When BaCaNi [No. 11] (+2% uniaxial strain along [100]) is calculated with SevenNet-0 (machine-learned potential) (remark: doubtful: it relaxed to a cell whose proportions differ from the given one's by over 8%), the energy difference ΔE with respect to the unstrained lattice is 0.679 meV/atom and the stress along the uniaxial loading direction (positive for tension) is 0.314 GPa.

When W2Mo2Si5Ge3 [No. 107] is calculated with r2SCAN, the formation enthalpy is -0.22 eV/atom.

We ran r2SCAN on Te [Pm-3m] (at 3 GPa) and found that its mean atomic volume is 30.9 Å3/atom. Measurements on Te (P3121) at ambient pressure find a volume of 33.99 Å³/atom (diffraction).

We ran BEEF-vdW on Hf3TiSe5Te3 [No. 156] (at 8 GPa) and found that its calculated bandgap is 0.00 eV.